NbNiCuAl [F-43m] / r2SCAN meta-GGA / density: 7.439 g/cm³ / mean distance to the nearest neighbour: 2.599 Å / lattice constant a: 6.002 Å / mean distance from the Ni site to its 8 nearest neighbours: 2.599 Å
CaYZn [I4mm, No. 107] / r2SCAN meta-GGA / density: 3.808 g/cm³ / mean distance to the nearest neighbour: 3.077 Å / lattice constant a: 3.600 Å / lattice constant c: 13.08 Å / mean distance from the Y site to its 4 nearest neighbours: 3.018 Å
LaYGaSi [Amm2, No. 38] / r2SCAN meta-GGA / density: 5.410 g/cm³ / mean distance to the nearest neighbour: 2.830 Å / lattice constant a: 4.038 Å / lattice constant b: 4.440 Å / lattice constant c: 11.15 Å / mean distance from the Si site to its 2 nearest neighbours: 2.562 Å
KNdTe2 [R-3m, No. 166] / DFT (PBEsol) / density: 5.015 g/cm³ / mean distance to the nearest neighbour: 3.234 Å / lattice constant a: 4.565 Å / lattice constant c: 24.13 Å / mean distance from the Nd site to its 6 nearest neighbours: 3.144 Å [experiment: a = 4.578 Å (single crystal, single-crystal X-ray diffraction)]
Hg4SeS2Te [Pm, No. 6] / r2SCAN meta-GGA / density: 7.630 g/cm³ / mean distance to the nearest neighbour: 2.612 Å / lattice constant a: 7.532 Å / lattice constant b: 4.349 Å / lattice constant c: 7.558 Å / β of the conventional cell: 109.4 °
Hf6CdAg5 [Cmm2] / r2SCAN meta-GGA / density: 12.17 g/cm³ / mean distance to the nearest neighbour: 2.881 Å / lattice constant a: 4.837 Å / lattice constant b: 14.52 Å / lattice constant c: 6.694 Å / mean distance from the Cd site to its 14 nearest neighbours: 3.119 Å
CaAg2SiSeS3 [P1, No. 1] / HSE06 hybrid DFT / density: 4.179 g/cm³ / mean distance to the nearest neighbour: 2.323 Å / lattice constant a: 6.142 Å / lattice constant b: 6.129 Å / lattice constant c: 6.153 Å / mean distance from Se to its nearest neighbour: 2.299 Å
Ta3Mo [P2/m, No. 10] / r2SCAN meta-GGA / density: 15.28 g/cm³ / mean distance to the nearest neighbour: 2.784 Å / lattice constant a: 2.874 Å / lattice constant b: 4.576 Å / lattice constant c: 5.373 Å / β of the conventional cell: 100.8 °